{"compound": "Zr₂NTe", "space_group": "P6₃/mmc", "method": "PBEsol", "near-Fermi-level density of states (DOS, window half-width ≈ 0.2 eV) [states/eV per atom]": 0.394, "Hill-averaged shear modulus GH [GPa]": 86.70, "Young's modulus (Voigt–Reuss–Hill average) [GPa]": 218.4, "elastic stiffness c11 [GPa]": 246.9, "elastic stiffness c12 [GPa]": 83.22, "elastic stiffness c13 [GPa]": 109.2}
{"compound": "LaCo2B2", "space_group": "I4/mmm", "system": "at 6 GPa", "method": "HSE06", "computed electronic band gap [eV]": 0.00, "experiment": "LaCo2B2 (I4/mmm) at ambient pressure: band gap 0 eV (metallic, no gap)"}
{"compound": "Sn₆SiGe₃", "space_group": "R3m", "method": "PBEsol", "E_form [eV/atom]": 0.06}
{"compound": "TiSiC2", "space_group": "Cm", "method": "PET-OMAD-S (machine-learned potential)", "lowest zone-centre optic mode frequency (negative when imaginary) [cm^-1]": 158.5}
{"compound": "NiPtAg2O4", "space_group": "P2/m", "system": "-3% uniaxial strain along [010]", "method": "r²SCAN", "computed minimum direct band gap [eV]": 0.807}
{"compound": "TiNb₂Mo₃", "space_group": "Cmm2", "system": "under biaxial strain of +3.6% in the (100) plane", "method": "r²SCAN", "remark": "without LO-TO splitting", "maximum zone-center phonon frequency (no LO-TO splitting) [cm^-1]": 223}
{"compound": "MgSn₂ZnSe₄", "space_group": "P4̄2m", "method": "EV93", "electron effective mass m* [m0]": 0.32}
{"compound": "CdIn₂SiP₄", "space_group": "I4̄2m", "method": "HSE06", "density ρ [g/cm^3]": 4.378, "average nearest-neighbor distance ⟨dNN⟩ [Å]": 2.372, "cell length a [Å]": 5.799, "length of lattice vector c [Å]": 11.14, "average bond length from P to its 4 closest atoms [Å]": 2.485}
{"compound": "LaNiAl₄Ge₂", "space_group": "R3̄m", "system": "under biaxial strain of -1% in the (0001) plane", "method": "MACE-MPA-0 (machine-learned potential)", "remark": "without LO-TO splitting", "maximum zone-center phonon frequency (no LO-TO splitting) [cm^-1]": 296}
{"compound": "MgFePt₂", "space_group": "P4/mmm", "method": "EAM (force field)", "remark": "doubtful: it relaxed to a cell whose proportions differ from the given one's by over 8%", "Hill-averaged shear modulus GH [GPa]": 37.77, "Young's modulus (Voigt–Reuss–Hill average) [GPa]": 103.2, "elastic stiffness c11 [GPa]": 215.9, "elastic stiffness c12 [GPa]": 64.77, "elastic stiffness c13 [GPa]": 104.6, "elastic stiffness c33 [GPa]": 170.4}
{"compound": "AgPb2Br5", "space_group": "C2/c", "system": "at 1 GPa", "method": "r²SCAN", "cell length a [Å]": 16.56, "lattice parameter b [Å]": 7.052, "length of lattice vector c [Å]": 7.971, "density ρ [g/cm^3]": 6.617, "average nearest-neighbor distance ⟨dNN⟩ [Å]": 2.888, "shortest center-to-vertex distance in the Pb coordination polyhedron [Å]": 2.953, "experiment": "AgPb2Br5 (C2/c): a = 16.697, b = 7.053, c = 7.982 Å (crystal structure determination, on the paper's own axes)"}
{"compound": "Nb4Rh4SbP3", "space_group": "P-43m", "method": "r²SCAN", "lowest zone-centre optic mode frequency (negative when imaginary) [cm^-1]": 41.58}